Simulation summary

formula & symmetry & system & functional & remark & result & experiment \\
\hline
TiNb5C3 & R3 & neutral missing Nb atom (v_Nb) (site 3 of 3), 36-atom host supercell & r2SCAN meta-GGA & - & density of states within about 0.4 eV of the Fermi level 0.590 states/eV per atom & - \\
WReS4 & Cm & two-dimensional (2D) nanosheet, 2 monolayers & rev-vdW-DF2 & - & work function 4.52 eV & - \\
Sr2OTe & Cmcm & (110) surface, 16.2 Å film & r²SCAN+D3(BJ)-ATM & - & calculated band gap 2.21 eV & - \\
Cd2ZnSeTe2 & Cm & (010) face, 4.4 Å slab & DFT-LDA & - & electron affinity 3.41 eV & - \\
cubic Laves phase PuAl2 & - & neutral Al antisite on the Pu site (Al_Pu), 24-atom host supercell & PBEsol+SOC & doubtful: the moment doesn't fit the electron count, so bands are partly filled on this k-mesh & net spin moment of the cell 5.59 μB; largest spin moment on one atom 4.611 μB; largest orbital moment on one atom, in size 2.468 μB & - \\
Ir5Au & P2/m & - & OFR2 & - & volume 14.6 Å³ per atom & - \\
WMo7 & R-3m & neutral missing Mo atom (v_Mo) (site 1 of 3), Mo-rich case, periodic cell with 32 atoms & GGA-PBEsol & - & formation energy 3.01 eV & - \\
tetragonal VIr & - & - & r2SCAN meta-GGA & - & volume 13.7 Å³ per atom & volume = 14.00 Å³/atom (diffraction) \\
BaB6 & Pm-3m & (311) face, 5.1 Å slab & HSE12s & - & calculated band gap 0.33 eV & - \\
V4Rh5 & - & (100) film, about 8 Å thick ({110} on the underlying cubic axes), with Ru for the outermost Rh & HSE06 hybrid DFT & - & calculated band gap 0.00 eV & - \\
Mg3Zn3B2N6 & I4mm & - & vdW-DF3-opt2 & doubtful: it includes the strain energy of another functional's geometry & energy of mixing from Mg3BN3 and Zn3BN3 in the P4/mmm structure -21.47 meV/atom & - \\
Hf3Al2 & P42/mnm & (100) surface, 15.0 Å film & GGA-PBEsol & - & work function 3.82 eV & - \\